First-principles data

DFT (r2SCAN) run on ZnZr5Ge3 [#193] finished: cell volume per atom = 18.9 Å³ per atom
DFT (r2SCAN) run on PdSrGeSi2 [#107] finished: cell volume per atom = 19.3 Å³ per atom
r2SCAN+rVV10 run on C18H14AuCl2PSe [P-1] finished: cell volume per atom = 11.8 Å³ per atom
r2SCAN+U+rVV10 run on Cu2MoO4(SeO3) [P21/c] finished: cell volume per atom = 13.3 Å³ per atom [lab value: volume 13.56 Å³/atom (293 K, diffraction)]